Calculated properties

Calculations on the (100) facet of BaLiTeF in P4/nmm (4.5 Å thin film) with PBE yield an electron affinity of 2.60 eV.
Calculations on the (11-20) facet of TiP-type ZrAs (9.5 Å thin film) with r2SCAN yield a work function φ of 3.89 eV.
Calculations on a neutral N vacancy (next to 3 Al and 3 In) in ScInAlN3 in P3m1 (24-atom cell) with mBJ yield a computed maximum gap around the Fermi energy of 1.679 eV and a computed occupied-unoccupied gap of 0.000 eV.
With PBE, we obtain for K4PtNiH4 in P4/mmm (remark: doubtful: it includes the strain energy of another functional's geometry) a formation energy per atom of -0.12 eV atom⁻¹.
With PBE+D3(BJ), we obtain for the (100) facet of BaCdPF in P4/nmm (13.1 Å thin film) an E_vac − E_VBM of 3.57 eV.
With LDA, we obtain for the (010) surface of TiTaNbMo3 in Cmm2 (9.1 Å film) an average nearest-neighbor distance of 2.676 angstrom, a slab thickness d between the centres of the outermost atoms of 6.879 angstrom and a min. internuclear distance of 2.634 angstrom.
Calculations on the (11-20) surface of InGa2P3 in P3m1 (7.9 Å film) with r2SCAN yield an E_vac − E_VBM of 5.55 eV.
With PET-MAD-S 1.6 (machine-learned potential), we obtain for the (10-10) surface of BiPd in P63/mmc (7.4 Å film) a surface energy γ of 0.69 J m⁻².
With MS2, we obtain for a freestanding sheet of NiClI in R3m (2-layer slab) a magnetic moment per atom of 0.67 Bohr magnetons per atom.
Calculations on a freestanding sheet of HfSnSe2Te2 in Pm (2-layer slab) with r2SCAN+D3(BJ) yield an average nearest-neighbor distance of 2.734 angstrom, a thickness between the outermost atoms of 10.16 angstrom and an average layer-to-layer distance of 6.658 angstrom.
Calculations on the (010) facet of ordered Hg0.75Zn0.25Se0.5Te0.5 in Cm (4.4 Å thin film) with r2SCAN+rVV10 yield an electron affinity of 3.74 eV.
With WC, we obtain for a neutral vacant Ge site in ZnGeN2 in R-3m (28-atom supercell) (remark: doubtful: the moment doesn't fit the electron count, so bands are partly filled on this k-mesh) a net spin magnetic moment per cell of 1.215 μB and a largest atomic spin magnetic moment of 0.077 μB.
Calculations on the (110) facet of NaCl-type SnSe (18.9 Å thin film) with PBE (remark: doubtful: it includes the strain energy of another functional's geometry) yield a surface energy γ of 0.30 J m⁻².
With LDA, we obtain for Ge-I a volume per atom of 21.8 Å3/atom. Measurements on Ge (Fd-3m) find a volume of 22.64 Å³/atom (298 K, diffraction).
Calculations on ordered Cd0.4Zn0.6S0.6Se0.4 in R3m with LDA yield a computed direct gap Eg,dir of 1.014 eV.
Calculations on the (11-20) surface of Cd2Zn3S3Te2 in R3m (8.2 Å film) with PBEsol yield an E_vac − E_VBM of 5.42 eV.
With r2SCAN, we obtain for a Hg substitutional on In (site 2 of 3) in Th3In5 in Cmcm (on 1 of 20 sublattice sites) a cell parameter a of 10.31 angstrom, a unit-cell edge length b of 8.278 angstrom, a unit-cell parameter c of 10.39 angstrom, a doped-site bond distance d_avg, averaged over the 10 nearest neighbours of 3.264 angstrom and a volume change per atom of -0.235 %.
Calculations on NaO in P-62m with PBE yield a formation energy per atom of -1.21 eV atom⁻¹. Measurements on it find a formation enthalpy of -511.7 kJ/mol for Na2O2 (298 K).
With HSE06@PBE, we obtain for a sheet of β-GaS in P63/mmc (3 layers) a computed direct gap Eg,dir of 2.893 eV. Experiment gives bulk GaS (P63/mmc) a smallest direct gap of 2.92 eV (modulated reflectance at room temperature).
With PBE, we obtain for AgHf2N3 in R-3m (remark: doubtful: it includes the strain energy of another functional's geometry) a formation energy per atom of -1.30 eV atom⁻¹.
Calculations on ordered SrCaSn0.25Ge0.75 in Pm with PBEsol yield a volume per atom of 30.8 Å3/atom.
With PBEsol0, we obtain for an Al substitutional on Pt in Na2PtO3 in Fddd (on 1 of 4 sublattice sites) a computed maximum gap around the Fermi energy of 2.442 eV, a computed occupied-unoccupied gap of 0.621 eV and a largest atomic spin magnetic moment of 0.266 μB.
Calculations on the (110) facet of Ti2CuAl in Pmmm (4.6 Å thin film) with PBEsol yield a work function φ of 4.61 eV.
Calculations on a neutral vacant Li site in ferroelectric LiNbO3 (40-atom supercell) with PBE yield a mean radial displacement of the defect's first coordination shell (positive outward) of 0.114 angstrom and a largest displacement magnitude among host-lattice atoms of 0.151 angstrom.
Calculations on In in Im-3m with AM05 yield an average DOS within approximately ±0.2 eV of the Fermi level of 0.471 states/eV per atom and an average Fermi velocity of 14.69 10⁵ m/s.
Calculations on a neutral Cu interstitial in Ge3Si5 in Amm2 (under +1% of biaxial strain in the (100) plane ({110} on the underlying cubic axes), 32-atom cell, Ge-rich) with PBEsol yield a defect formation energy of 1.33 eV.
Calculations on AgCuIn4 in I422 with PBEsol yield an average DOS within approximately ±0.4 eV of the Fermi level of 0.367 states/eV per atom.
Calculations on a S substitutional on N in In3NPAs in P3m1 (on 1 of 4 sublattice sites) with PBE yield a substitution energy E_sub of -2.59 eV.
Calculations on the (001) facet of rock-salt NbC (4.5 Å thin film) with PW91 (remark: doubtful: it includes the strain energy of another functional's geometry) yield a surface energy γ of 1.52 J m⁻². In the lab, NbC (Fm-3m) shows a mean surface energy of 2.35 J/m².
Calculations on a neutral vacant Zn site in ordered Mg0.5Zn0.5O in P3m1 (36-atom host supercell, chemical potentials taken from the elemental phases) with PBEsol yield a defect formation energy of 5.86 eV.
With vdW-DF, we obtain for a neutral Mo-on-W antisite defect in ordered W0.5Mo0.5SeTe in P-6m2 (-0.75% biaxial epitaxial strain on (0001) (ordered-phase indexing), 24-atom simulation cell, elemental phases as reference) (remark: doubtful: it includes the strain energy of another functional's geometry) a defect formation energy of -0.71 eV.
Calculations on the (110) surface of chalcopyrite ZnSiP2 in I-42d (3.8 Å film) with HSE06@PBE yield an electron affinity of 4.04 eV.